When Nd2AlNO3 (space group I4mm) is calculated with PBEsol, the lattice parameter a is 3.676 Å, the lattice constant c is 12.30 Å, the ρ is 7.544 g cm⁻³ and the average nearest-neighbor distance is 2.036 Å. Experiment gives it a = 3.704, c = 12.505 Å (tetragonal) and a density of 7.05 g/cm³ (tetragonal, experimental, not X-ray). We ran PBEsol on TaK3SeTe3 (space group R3m, rhombohedral) and found that its lattice parameter a is 11.95 Å, its lattice constant c is 6.974 Å, its ρ is 4.387 g cm⁻³ and its average nearest-neighbor distance is 2.781 Å. When table salt (NaCl) (space group R3m, rhombohedral) is calculated with r2SCAN, the lattice parameter a is 4.407 Å, the lattice constant c is 41.42 Å, the ρ is 1.672 g cm⁻³, the average nearest-neighbor distance is 2.661 Å, the shortest center-to-vertex distance in the Cl coordination polyhedron is 2.654 Å and the longest Cl bond length in the first coordination shell is 2.681 Å. As measured, NaCl (Fm-3m) has a density of 2.164 g/cm³ (from X-ray lattice constant). We ran PBEsol on ZnHgSeTe (space group R3m, rhombohedral) and found that its lattice parameter a is 4.321 Å, its lattice constant c is 21.05 Å, its ρ is 6.919 g cm⁻³ and its average nearest-neighbor distance is 2.541 Å. When B2S2O9 (space group C2, monoclinic) (+1% biaxial strain in the (001) plane) is calculated with HSE06+D3, the lattice parameter a is 7.848 Å, the cell length b is 4.232 Å, the lattice constant c is 8.608 Å, the ρ is 2.676 g cm⁻³, the average nearest-neighbor distance is 1.436 Å and the shortest center-to-vertex distance in the O coordination polyhedron is 1.375 Å. In the lab, B2S2O9 (C2) shows a = 7.76, b = 4.166, c = 8.613 Å (quoted from Logemann and Wickleder, on the paper's own axes). We ran HSE06 on In4Al3Sb7 (space group R3m) (+1.5% biaxial strain in the (0001) plane) and found that its lattice parameter a is 4.582 Å, its lattice constant c is 76.86 Å, its ρ is 4.965 g cm⁻³, its average nearest-neighbor distance is 2.753 Å, its shortest center-to-vertex distance in the In coordination polyhedron is 2.817 Å and its longest In bond length in the first coordination shell is 2.839 Å. We ran r2SCAN+rVV10 on Ge8SiC7 (space group P3m1) (+1.6% biaxial strain in the (0001) plane) and found that its lattice parameter a is 2.969 Å, its lattice constant c is 29.44 Å, its ρ is 5.122 g cm⁻³, its average nearest-neighbor distance is 1.896 Å, its shortest center-to-vertex distance in the C coordination polyhedron is 1.569 Å and its longest C bond length in the first coordination shell is 1.975 Å. We ran r2SCAN on Co13Ti3 (space group P-6m2, hexagonal) (at 16 GPa) (remark: doubtful) and found that its lattice parameter a is 4.922 Å, its lattice constant c is 8.120 Å, its ρ is 8.866 g cm⁻³, its average nearest-neighbor distance is 2.399 Å, its shortest center-to-vertex distance in the Ti coordination polyhedron is 2.403 Å and its longest Ti bond length in the first coordination shell is 2.607 Å. When Sn2ZrS4Te2 (space group P-3m1) (at 6 GPa) is calculated with r2SCAN+rVV10, the lattice parameter a is 3.685 Å, the lattice constant c is 17.46 Å, the ρ is 5.758 g cm⁻³, the average nearest-neighbor distance is 2.631 Å, the shortest center-to-vertex distance in the S coordination polyhedron is 2.562 Å and the longest S bond length in the first coordination shell is 2.568 Å. When CoTi (space group Pm-3m, cubic) (-3.6% uniaxial strain along [111]) is calculated with PBEsol, the lattice parameter a is 2.926 Å, the ρ is 7.093 g cm⁻³, the average nearest-neighbor distance is 2.451 Å, the shortest center-to-vertex distance in the Ti coordination polyhedron is 2.451 Å, the longest Ti bond length in the first coordination shell is 2.561 Å and the mean transverse strain ε_trans is 1.256 %. When unstrained CoTi (cubic, Pm-3m) is measured, a = 2.988 Å. We ran r2SCAN on CaIrGaSn (space group Cmc21) (at 0.5 GPa) and found that its lattice parameter a is 4.272 Å, its cell length b is 10.57 Å, its lattice constant c is 7.263 Å, its ρ is 8.518 g cm⁻³, its average nearest-neighbor distance is 2.718 Å and its shortest center-to-vertex distance in the Ga coordination polyhedron is 2.607 Å. We ran r2SCAN on ZnCd2MgTe4 (space group R3m, rhombohedral) (-0.75% biaxial strain in the (0001) plane) and found that its lattice parameter a is 4.503 Å, its lattice constant c is 89.81 Å, its ρ is 5.210 g cm⁻³, its average nearest-neighbor distance is 2.749 Å, its shortest center-to-vertex distance in the Cd coordination polyhedron is 2.803 Å and its longest Cd bond length in the first coordination shell is 2.831 Å. When Al3GaPd4La2 (space group P-4m2, tetragonal) is calculated with r2SCAN, the lattice parameter a is 4.449 Å, the lattice constant c is 9.946 Å, the ρ is 7.203 g cm⁻³, the average nearest-neighbor distance is 2.682 Å, the shortest center-to-vertex distance in the Pd coordination polyhedron is 2.494 Å and the longest Pd bond length in the first coordination shell is 2.569 Å. When a sheet of CrOCl (+1% uniaxial strain in its plane, at right angles to a shortest lattice vector) is calculated with r2SCAN, the lattice parameter a is 3.185 Å, the cell length b is 3.907 Å, the average nearest-neighbor distance is 2.107 Å, the distance between the outermost atomic planes is 5.063 Å, the shortest center-to-vertex distance in the Cl coordination polyhedron is 2.325 Å and the longest Cl bond length in the first coordination shell is 2.325 Å. We ran PBEsol on neptunium tribromide (NpBr3) (space group P6_3/m, hexagonal) (+1.6% biaxial strain in the (0001) plane) and found that its lattice parameter a is 7.912 Å, its lattice constant c is 4.276 Å, its ρ is 6.831 g cm⁻³, its average nearest-neighbor distance is 2.991 Å, its shortest center-to-vertex distance in the Br coordination polyhedron is 2.991 Å and its longest Br bond length in the first coordination shell is 3.623 Å. Experiment gives unstrained NpBr3 (P63/m) a = 7.917, c = 4.382 Å (diffraction). Experiment gives unstrained NpBr3 (α, hexagonal, P63/m) a density of 6.62 g/cm³. When Sc2HfNiCu2Al3 (space group Amm2) (+2.4% biaxial strain in the (001) plane) is calculated with r2SCAN, the lattice parameter a is 3.746 Å, the cell length b is 12.03 Å, the lattice constant c is 6.617 Å, the ρ is 5.960 g cm⁻³, the average nearest-neighbor distance is 2.584 Å and the shortest center-to-vertex distance in the Ni coordination polyhedron is 2.483 Å.